Computed values

Compound; Space group; Case; Method; Remark; Result; experiment
C49 TiSi2; -; -; r²SCAN+rVV10; -; "G 118 GPa; Young's modulus 275 GPa"; "TiSi2 (C49, Cmcm): Young's modulus = 142 GPa (film, wafer curvature); TiSi2 (Fddd): shear modulus = 116.9 GPa (single crystal, Hill average of Nakamura's measured elastic constants)"
Sc4AsS3; I4/mmm; -; r2SCAN; -; "width of the photon-energy interval showing hyperbolic behaviour 0.00 eV; C*ab 29; L* colour parameter 47; colour coordinate a* 29; color coordinate b* -5; smallest eigenvalue of the plasma frequency tensor 5.07 eV"; -
Sc4Zr3O12; P-1, no. 2; -; HSE06; -; "theoretical smallest direct gap 5.84 eV; theoretical Eg (with SOC) 5.77 eV"; -
HgGa4As4Te; P1, no. 1; -; r²SCAN+rVV10; -; net spin moment 0.00 Bohr magnetons per atom; -
ZrMnCo4Ga2; R-3m, no. 166; -; phonons alone in PBEsol, with the spins held in order, at 300 K; -; phonon-limited electrical resistivity at 300 K 35.51 uOhm cm; -
(SF3)(BF4); I222, no. 23; (112) surface plane; r²SCAN+rVV10; -; surface energy γ 0.07 J m⁻²; -
NiCr2O7; P63/m, no. 176; temperature: 300; r²SCAN+U; without scattering by spins; "phonon thermal conductivity κph in the direction where it is highest, from the Boltzmann equation with r2SCAN+U at 300 K 2.80 W/m-K; r2SCAN+U BTE mean phonon thermal conductivity at 300 K neglecting phonon-isotope scattering 2.82 W/m-K; r2SCAN+U phonon thermal conductivity in the a direction at 300 K from Boltzmann transport theory 2.80 W/m-K; r2SCAN+U phonon thermal conductivity in the b direction at 300 K from the Boltzmann transport equation 2.80 W/m-K; c-axis lattice thermal conductivity at 300 K from the Boltzmann transport equation with r2SCAN+U 2.79 W/m-K"; -
BeAlB3O7; P-43m, no. 215; temperature: 300; Boltzmann equation in r²SCAN; -; "lattice thermal conductivity (κxx + κyy + κzz)/3 at 300 K (r2SCAN, BTE) 57.93 W/m-K; 300 K lattice thermal conductivity (LTC) in the lowest-κ direction from r2SCAN Boltzmann transport calculations 57.93 W/m-K; ratio of maximum to minimum directional lattice thermal conductivity at 300 K from the Boltzmann transport equation with the r2SCAN functional 1.00; mean fractional phonon linewidth at T = 300 K from r²SCAN Boltzmann transport calculations 0.28 %; coherence fraction κC/(κP + κC) at 300 K from r2SCAN BTE calculations 3.07 %"; -
Ag2Mg2Fe(PO4)3; C2/c, no. 15; -; r²SCAN+U; -; ΔHf -2.29 eV atom⁻¹; -
SrAuHg4; P-6, no. 174; -; r2SCAN; -; net spin moment 0.00 Bohr magnetons per atom; -
NdAg3As; P21/m; no spin; r2SCAN; -; ΔHf -0.55 eV atom⁻¹; -
RaBaCe2As4; Imma; -; r²SCAN+rVV10; -; net spin moment 0.00 Bohr magnetons per atom; -
YIn4GaN6; Pmc21, no. 26; -; r2SCAN; -; ΔHf -0.44 eV atom⁻¹; -
1T-PtS2; P-3m1, no. 164; start: r²SCAN; GW (G0W0 from r²SCAN); -; theoretical electronic band gap 0.78 eV; band gap = 0.95 eV (layer-type structure)
HfSnS3; Pnma, no. 62; -; r²SCAN+rVV10; -; "ρ 5.77 g/cm3; atomization energy per atom 5.14 eV atom⁻¹"; density = 5.578 g/cm³ (orthorhombic, calculated from X-ray cell)
KGeSb; R3m, no. 160; temperature: 300, bands: hse06, carriers: electrons, doping: 19; strained cells' stresses (r²SCAN+rVV10); -; longitudinal modulus CL as entered in AMSET 59 GPa; -
ScIr3B; Pm-3m, no. 221; -; revTPSS; -; average volume per atom 13.8 Å³/atom; volume = 12.79 Å³/atom (diffraction)
Nb5Si3 (211) surface; I4/mcm, no. 140; -; r2SCAN; -; surface energy γ 2.63 J m⁻²; -
NbMo2Tc3 (10-12) surface; P-3m1, no. 164; -; r²SCAN+rVV10; -; surface energy γ 3.05 J m⁻²; -
Mg3VO4; P2/c; -; r²SCAN+U; without scattering by spins; "r2SCAN+U phonon thermal conductivity in the a direction at 300 K from Boltzmann transport theory 25.06 W/m-K; r2SCAN+U phonon thermal conductivity in the b direction at 300 K from the Boltzmann transport equation 19.62 W/m-K; c-axis lattice thermal conductivity at 300 K from the Boltzmann transport equation with r2SCAN+U 25.80 W/m-K; phonon thermal conductivity κph in the direction where it is highest, from the Boltzmann equation with r2SCAN+U at 300 K 26.32 W/m-K; r2SCAN+U BTE mean phonon thermal conductivity at 300 K neglecting phonon-isotope scattering 24.25 W/m-K"; -
HfZrO3S; P21/c, no. 14; -; r2SCAN; -; ΔHf -3.25 eV atom⁻¹; -
LiNd4Ga6Al6; Im-3m, no. 229; -; a learned potential, quasi-harmonic to first order, on a structure that the potential relaxed and DFT didn't; -; αc (300 K, MLIP) 15.4 ×10⁻⁶ K⁻¹; -
Ti5ZnB3N2; Cmcm, no. 63; -; r2SCAN; -; "ρ 5.29 g/cm3; energy relative to competing phases 45 meV atom⁻¹; atomization energy per atom 6.04 eV atom⁻¹; density of states at the Fermi level 0.30 per eV per atom"; -
BeTe; F-43m; -; DD-RSH-CAM with spin-orbit coupling; -; theoretical Eg^dir − Eg (DD-RSH-CAM) 1.76 eV; -
Tl2SrSb4Si4O20; P-31m; -; r²SCAN+rVV10; -; average volume per atom 15.3 Å³/atom; -
Zr5C4Cl2; P-3m1, no. 164; -; r2SCAN; -; "ρ 5.53 g/cm3; energy relative to competing phases 19 meV atom⁻¹; atomization energy per atom 6.91 eV atom⁻¹; density of states at the Fermi level 0.49 per eV per atom"; -
MnPd2F6; C2/m, no. 12; -; r²SCAN+U; -; average volume per atom 13.8 Å³/atom; -
CuTiF6; P21/c, no. 14; -; r²SCAN+U+rVV10; -; average volume per atom 12.1 Å³/atom; -
CdNiO3; R-3, no. 148; temperature: 300; Boltzmann equation in PET-MAD, on a structure that the potential relaxed and DFT didn't; -; "MLIP-BTE ⟨κ_lat⟩ at 300 K 7.70 W/m-K; lattice thermal conductivity (LTC) along the highest-LTC direction, MLFF-based BTE, 300 K 8.23 W/m-K; lattice contribution to the thermal conductivity at 300 K, minimized over direction (Boltzmann equation, ML interatomic potential) 6.63 W/m-K; MLIP-based Boltzmann-transport lattice thermal conductivity anisotropy (highest/lowest direction) at 300 K 1.24; MLIP-BTE average κ_lat at 300 K with no isotope scattering 7.85 W/m-K; average phonon linewidth-to-frequency ratio at 300 K from the Boltzmann transport equation with a machine-learned interatomic potential 1.59 %"; -
Cs4SnO4 (11-1) surface; C2/c, no. 15; -; r2SCAN; -; surface energy γ 0.27 J m⁻²; -
Sc2TeSe2; Immm, no. 71; -; Boltzmann equation in r²SCAN+rVV10; -; "wave-like tunneling fraction of the lattice thermal conductivity at 300 K from r2SCAN with van der Waals corrections 2.00 %; ratio of maximum to minimum directional lattice thermal conductivity at 300 K from the Boltzmann transport equation with the r2SCAN functional 1.65; 300 K lattice thermal conductivity (LTC) in the lowest-κ direction from r2SCAN Boltzmann transport calculations 4.53 W/m-K; mean relative phonon linewidth at 300 K (dispersion-corrected r2SCAN) 1.8 %; lattice thermal conductivity (κxx + κyy + κzz)/3 at 300 K (r2SCAN, BTE) 6.50 W/m-K"; -
CaCu6O8; Fm-3m; -; r2SCAN; -; ΔHf -1.03 eV atom⁻¹; -